GaAl₂In₂Y₃N₈ [No. 8], -1.2% uniaxial strain along [100] by DFT-PBEsol -> longest distance from Al to its first shell of neighbours 2.219 Å, mean transverse strain 0.207 %
Y-In-Pb compound Y₂InPb₅ [No. 139] by DFT-PBE -> elastic constant C33 59.64 GPa, elastic constant C44 22.22 GPa, Poisson's ratio (Hill average) 0.369, longitudinal speed of sound in a polycrystal 2.667 km/s, transverse speed of sound in a polycrystal 1.214 km/s, elastic Debye temperature 133.1 K
sodium thioantimonate [No. 217], +2.25% shear strain between [001] and [110] by DFT-PBEsol -> mean distance to the nearest neighbour 2.557 Å, shortest distance from Na to its first shell of neighbours 2.886 Å, longest distance from Na to its first shell of neighbours 2.946 Å
CrMnO4 [P21/m], -1.6% uniaxial strain along [001] by MACE-MPA-0 (machine-learned potential) -> energy relative to the unstrained cell 1.208 meV/atom, uniaxial stress, positive in tension -2.117 GPa
α-GeSe [Pnma], -2.4% biaxial strain in the (100) plane by HSE06@PBE -> calculated smallest direct gap 1.009 eV [observed: unstrained GeSe (orthorhombic layered, Pnma): smallest direct gap = 1.21 eV (300 K, photoreflectance)]
barium calcium molybdenum oxide (Ba₂CaMoO₆) [No. 87] by DFT-HSE06 -> calculated band gap 3.5 eV
In2PbHfO4 [P-3m1] by MACE-MPA-0 (machine-learned potential) -> energy of formation -1.8 eV per atom
cerium lanthanum tantalum sulfide (CeLaTa₂S₂) [No. 99] by SevenNet-l3i5 (machine-learned potential) -> lowest optical phonon at the zone centre (negative if imaginary) 23.42 cm⁻¹
VPtGeSi [No. 6] by DFT-r2SCAN -> density of states within about 0.2 eV of the Fermi level 0.549 states/eV per atom
Sn₂Pb₂O₅Te [No. 97], at 2 GPa by optB88-vdW -> calculated band gap 0.0 eV
Ti3Pt2CuAl6 [Imm2], +3% biaxial strain in the (010) plane, other dimensions held by DFT-PBE -> density of states within about 0.4 eV of the Fermi level 0.547 states/eV per atom
TiWO5 [Pmn21] by DFT-r2SCAN -> energy of formation -2.7 eV per atom
gallium selenide [No. 12] by DFT (LDA) (remark: doubtful: it relaxed to a cell whose proportions differ from the given one's by over 8%) -> lowest optical phonon at the zone centre (negative if imaginary) 94.73 cm⁻¹
zirconium ruthenium phosphide [No. 189], on the lattice of TiRuP by DFT-PBEsol -> mean distance to the nearest neighbour 2.445 Å, mean distance from the Zr site to its 15 nearest neighbours 2.869 Å
Dy-Ni-Al compound Dy₂NiAl₇ [No. 109] by DFT-PBE -> volume 19 Å³ per atom
Ba-Gd compound BaGd [No. 221], -1% biaxial strain in the (001) plane by DFT-r2SCAN (remark: doubtful) -> density of states within about 0.2 eV of the Fermi level 1.092 states/eV per atom, spin polarisation near the Fermi level 8.31 %
Li₂H₆SeSO₁₀ [No. 1], -0.8% biaxial strain in the (010) plane by r2SCAN+D3(BJ)-ATM (remark: doubtful: this method may have relaxed the cell to another structure than the given one) -> calculated band gap 4.8 eV
Al₂NI [No. 187], on the lattice of Ga2NI by vdW-DF -> density of states within about 0.2 eV of the Fermi level 0.213 states/eV per atom
vanadium cobalt nitride (V₄Co₄N) [No. 44], -3% uniaxial strain along [010] by DFT-PBEsol -> lattice constant a 5.779 Å, lattice constant b 6.116 Å, lattice constant c 5.454 Å, density 7.814 g/cm³, mean distance to the nearest neighbour 2.005 Å, shortest distance from N to its first shell of neighbours 1.823 Å
lead iodide, free-standing 2D crystal by DFT-PBEsol -> mean in-plane Young's modulus of the sheet 13.37 N/m
B₂S₂Te [No. 109] by PET-MAD-S 1.6 (machine-learned potential) -> volume 17 Å³ per atom
ordered Sn₀.₅Ge₀.₅Sb₂Te₄ [No. 166] by rVV10 -> energy of formation -0.1 eV per atom
rock-salt iron(II) oxide, started as R-3m by BLYP -> density of states within about 0.2 eV of the Fermi level 0.650 states/eV per atom, mean Fermi velocity 3.077 10⁵ m/s, spin polarisation near the Fermi level -98.95 %, largest spin moment on one atom 3.600 μB [observed: ordered moment = 4.03 μB (for Fe, for the composition Fe₀.₉₉O, at 8 K, by neutron diffraction, on a powder)]
Ti-Ru-Al compound TiRu₂Al [No. 225], on the lattice of TiNi2Al by DFT-PBEsol -> density of states within about 0.2 eV of the Fermi level 0.796 states/eV per atom, mean Fermi velocity 3.752 10⁵ m/s, shear modulus (Hill average) 134.0 GPa, Young's modulus (Hill average) 355.7 GPa, elastic constant C11 514.7 GPa, elastic constant C12 258.6 GPa
chromium ruthenium chloride (CrRuCl₆) [No. 146] by rev-vdW-DF2 -> density of states within about 0.2 eV of the Fermi level 0.797 states/eV per atom, spin polarisation near the Fermi level 96.66 %, largest spin moment on one atom 2.776 μB
ordered Sc₀.₇₅In₀.₂₅N [No. 65], -1.2% biaxial strain in the (001) plane by DFT-PBEsol -> hole mass (harmonic mean over directions) 0.394 m_e, energy relative to the unstrained cell 4.779 meV/atom, mean in-plane stress, positive in tension -5.630 GPa
SRO [No. 221], on the lattice of SrFeO3 by DFT-PBE -> density of states within about 0.2 eV of the Fermi level 0.589 states/eV per atom, spin polarisation near the Fermi level 4.69 %, largest spin moment on one atom 0.650 μB [observed: unstrained SrRuO3 (perovskite, Pnma): ordered moment = 1.4 μB (for Ru, neutron diffraction)]
hexagonal close-packed titanium, -1.6% biaxial strain in the (0001) plane by GFN1-xTB (tight binding) (remark: without LO-TO splitting) -> top optical phonon 306 cm⁻¹
GaGeSbS₄ [No. 119] by DFT (LDA) -> energy of formation -0.3 eV per atom
indium suboxide [No. 224] by PET-MAD-S 1.6 (machine-learned potential) -> volume 21 Å³ per atom
MoS2, sheet, +4% biaxial strain in its plane by non-SCC DFTB+LJ (tight binding) -> energy relative to the unstrained cell 65.66 meV/atom, mean in-plane stress, positive in tension 8.034 N/m
Al4P3As [Cm] by PET-OMat-S (machine-learned potential) -> volume 22 Å³ per atom